DFT results

PBEsol+D3(BJ) run on HgAlAsSe (R3m, no. 160) finished: mean electron effective mass = 0.04 m_e
PET-OMAD-S+D3(BJ) (machine-learned potential) run on Al6As5Sb (C222, no. 21), pressure: 2 GPa finished: volume = 23 Å³/atom
HSE06 run on β′-TiCu4 finished: lowest optical phonon at the zone centre (negative if imaginary) = 157.9 cm⁻¹
r²SCAN run on Mn5Co (P-62m) (remark: without LO-TO splitting) finished: highest zone-center phonon frequency = 292 cm-1
r²SCAN run on Cs3RbK2Au3Cl3 (Cm, no. 8) finished: volume = 40 Å³/atom
r²SCAN run on MgHfAu4Zn2 (P4/mmm, no. 123) finished: volume = 17 Å³/atom
LDA run on Mg2CdZn2S5 (I-4m2, no. 119) finished: elastic Debye temperature = 299.7 K
PBEsol run on MoPtAl2 (P4/mmm, no. 123), -2% (001) biaxial strain finished: lowest optical phonon at the zone centre (negative if imaginary) = 114.4 cm⁻¹
LDA run on chalcopyrite BeGeN2, +0.8% (100) biaxial strain finished: volume = 9 Å³/atom
PBEsol run on Rb2NaAlF6 (P-3m1, no. 164) finished: mean electron effective mass = 0.58 m_e
SCAN+rVV10 run on Ba2BiNbO6 (C2/m, no. 12) finished: formation energy = -2.8 eV/atom
PET-MAD-S 1.6 (machine-learned potential) run on Hf4BN3 (Pm-3m) finished: formation energy = -1.6 eV/atom
r²SCAN+D3(BJ)-ATM run on Rb2NaAgTiSe4 (C222, no. 21) finished: lowest optical phonon at the zone centre (negative if imaginary) = 14.04 cm⁻¹, mean electronic relative permittivity = 4.254, long-wavelength refractive index (mean over directions) = 2.063
r²SCAN run on HgZn4S5 (I-4), +0.8% biaxial strain in the (001) plane finished: strain normal to the (001) plane = -1.009 %
r²SCAN run on gamma-TiCu (P4/nmm), +3% biaxial strain in the (110) plane finished: lowest optical phonon at the zone centre (negative if imaginary) = 151.2 cm⁻¹
LDA run on ordered Mg0.25Cd0.75S (R3m, no. 160) finished: volume = 24 Å³/atom
LDA run on MgPd5 (Cmmm) finished: density of states within about 0.2 eV of the Fermi level = 1.004 states/eV per atom
PBEsol run on MgPt2Ga (P4/mmm, no. 123) finished: elastic Debye temperature = 309.6 K
PBEsol on HSE06 bands + SOC run on zinc-blende MgSe, +3% (110) biaxial strain finished: electron mobility at 300 K (mean over directions) = 292.8 cm²/(V s), electron mobility at 300 K (in the strained plane, on average) = 300.8 cm²/(V s), electron mobility at 300 K (normal to the strained plane) = 276.7 cm²/(V s), hole mobility at 300 K (mean over directions) = 25.67 cm²/(V s), hole mobility at 300 K (in the strained plane, on average) = 11.36 cm²/(V s), hole mobility at 300 K (normal to the strained plane) = 54.28 cm²/(V s)
r²SCAN run on La3ZnIn2 (P4/mmm, no. 123), +0.75% (001) biaxial strain finished: lattice constant a = 3.863 Å, lattice constant c = 11.92 Å, density = 6.648 g/cm³, mean distance to the nearest neighbour = 3.346 Å, shortest distance from Zn to its first shell of neighbours = 3.255 Å, longest distance from Zn to its first shell of neighbours = 3.255 Å
r²SCAN run on CuAl3P2Se2 (P-4m2, no. 115), +2% (001) biaxial strain, out-of-plane dimension fixed finished: mean distance to the nearest neighbour = 2.416 Å, shortest distance from P to its first shell of neighbours = 2.400 Å, longest distance from P to its first shell of neighbours = 2.408 Å
HISS run on Ti2SiGeO8 (I-4m2) finished: volume = 10 Å³/atom
PBEsol run on NaCaSb (F-43m, no. 216) finished: calculated band gap = 1.6 eV
PBEsol run on ordered Mo0.375W0.625 (Cmmm, no. 65) finished: phonon-limited resistivity at 300 K = 6 μΩ cm
r²SCAN+SOC run on MgPb3SnS5 (R3m, no. 160), uniaxial [0001] strain of -1.2% finished: energy relative to the unstrained cell = 0.733 meV/atom, uniaxial stress, positive in tension = -0.790 GPa
r²SCAN+D3(BJ) run on CdAlCl4 (P-1, no. 2) finished: formation energy = -1.6 eV/atom
r²SCAN run on Mo4AuC2As (P-6m2, no. 187) finished: density of states within about 0.2 eV of the Fermi level = 0.588 states/eV per atom
LDA run on NaCl-type NaBr, strained +2.25% in shear between [110] and [001] finished: energy relative to the unstrained cell = 0.422 meV/atom, shear stress = 0.245 GPa
LDA (VWN) run on IrRhZnAl (F-43m), -1.6% biaxial strain in the (110) plane finished: density of states within about 0.2 eV of the Fermi level = 0.249 states/eV per atom, mean Fermi velocity = 9.087 10⁵ m/s
WC run on GeSi2 (P-3m1, no. 164), pressure: 0.5 GPa finished: calculated band gap = 0.4 eV
rev-vdW-DF2 run on 3R-WS2 finished: volume = 18 Å³/atom; vs experiment: volume 17.74 Å³/atom (diffraction)
r²SCAN run on Ta3Te (Pm-3n, no. 223) finished: bulk modulus = 191 GPa